First-principles data

Task: estimate the HSE06@PBE result for strontiofluorite (SrF₂) (-1.2% biaxial strain in the (001) plane).
Answer: theoretical minimum direct energy gap 9.229 eV

Q: What does PBE0@PBE give for rock-salt KCl (Fm-3m)?
A: The theoretical minimum direct energy gap is 7.325 eV.
Measurements on it find a band gap of 8.5 eV (NaCl type).

Task: estimate the GW (G0W0 from PBE) result for rock salt CaO (at 8 GPa).
Answer: theoretical minimum direct energy gap 6.323 eV
Experimentally, CaO (Fm-3m) at ambient pressure has a smallest direct gap of 7.08 eV (assigned to Γ though others put the least direct gap at X, at an unstated temperature).

Q: What does rSCAN give for wurtzite ZnO (P6₃mc)?
A: The theoretical minimum direct energy gap is 1.257 eV.
As measured, ZnO (P63mc) has a band gap of 3.2 eV (300 K).

Q: What does HSE06@PBE give for zinc blende BeTe (+1.5% biaxial strain in the (001) plane)?
A: The theoretical minimum direct energy gap is 4.330 eV.
Measurements on unstrained BeTe (zinc blende, F-43m) find a smallest direct gap of 4.1 eV (300 K, optical reflection).

Task: estimate the PW91 result for cubic perovskite KZnF₃.
Answer: theoretical minimum direct energy gap 5.354 eV

Q: What does LDA give for CaCd₂P₂ (P3̄m1)?
A: The theoretical minimum direct energy gap is 0.877 eV.
Measurements on CaCd2P2 (P-3m1) find a band gap of 1.58 eV (powder, photoluminescence).

Q: What does HSE06@PBE give for ordered Mg₀.₅Cd₀.₅S (P4̄m2) (+2% biaxial strain in the (001) plane)?
A: The theoretical minimum direct energy gap is 3.102 eV.